Calculations on C4Br4S3 (P-1, #2) (biaxially strained by +1.5% in the (010) plane) with HSE06+D3 yield a volume of 26 Å³/atom.
Experiment gives C30H10F6N2O4S2 (P21/c) a volume of 11.15 Å³/atom (296 K, diffraction). With HSE06+D3(BJ), we obtain for C30H10F6N2O4S2 (P21/c, #14) a volume of 11 Å³/atom.
With r²SCAN-L, we obtain for Ba4P2S (Fd-3m, #227) a volume of 42 Å³/atom.
With PET-OMAD-S (machine-learned potential), we obtain for CsCuBr2I (I4/mmm, #139) a volume of 32 Å³/atom.
With HSE06, we obtain for ZrTi3Co2Ni2Ge4 (Pm) a volume of 14 Å³/atom.
Calculations on HfTiGe2O8 (I-4) with PBEsol yield a volume of 10 Å³/atom.
Calculations on Zr3Co4Si4 (Immm, #71) with PET-MAD-S 1.6 (machine-learned potential) yield a volume of 14 Å³/atom.
With r2SCAN, we obtain for Fe5Si (P-62m, #189) (biaxially strained by +0.5% in the (0001) plane) (remark: doubtful) a volume of 12 Å³/atom.
As measured, VRu (Pm-3m) has a volume of 13.50 Å³/atom (diffraction). Calculations on B2 VRu (initial structure: CsCl type) with PBEsol yield a volume of 13 Å³/atom.
With PBEsol, we obtain for Ni2GaSnAl (P21/m, #11) a volume of 15 Å³/atom.
Calculations on PbGe14Si (P3m1, #156) with MACE-MPA-0 (machine-learned potential) yield a volume of 24 Å³/atom.
With PBEsol, we obtain for ordered MgGa0.5Al1.5O4 (R3m, #160) (biaxially strained by -1.2% in the (10-10) plane) a volume of 9 Å³/atom.
Calculations on Ti3Te4 (R-3m) with rVV10 yield a volume of 27 Å³/atom.
Calculations on Pd3Au2Ga2 (C2/m, #12) with HSE12s yield a volume of 16 Å³/atom.
With CHGNet 0.3.0 (machine-learned potential), we obtain for LaAlF6 (Fm-3m) a volume of 18 Å³/atom.
With LDA, we obtain for Cs4RbKP2 (P-6m2) a volume of 37 Å³/atom.
With PBEsol, we obtain for Ru2Pt2PdMn2Ni (C2/m, #12) a volume of 13 Å³/atom.
With PET-OMAD-S (machine-learned potential), we obtain for Al2Ga2BP5 (R3m, #160) (R3m ordering, 0% unlike pairs) a volume of 18 Å³/atom.
Measurements on YbAu2 (I4/mmm) find a volume of 19.54 Å³/atom (diffraction). With r2SCAN, we obtain for YbAu2 (Fd-3m, #227) a volume of 20 Å³/atom.
Calculations on Zr3FeSe6 (R-3, #148) with PBEsol yield a volume of 21 Å³/atom.
Calculations on TaNb2W5 (Cmmm, #65) with r2SCAN yield a volume of 17 Å³/atom.
When unstrained NbSi2 (P6222) is measured, the volume is 14.60 Å³/atom (diffraction). With PBEsol, we obtain for C40 NbSi2 (P6222, #180) (biaxially strained by +1.5% in the (10-10) plane) a volume of 15 Å³/atom.
With PBEsol, we obtain for ordered Sn0.75Ge0.25Te (P2/c, #13) a volume of 30 Å³/atom.
Calculations on TaTi5O12 (C2/m, #12) with PET-OMat-S (machine-learned potential) yield a volume of 11 Å³/atom.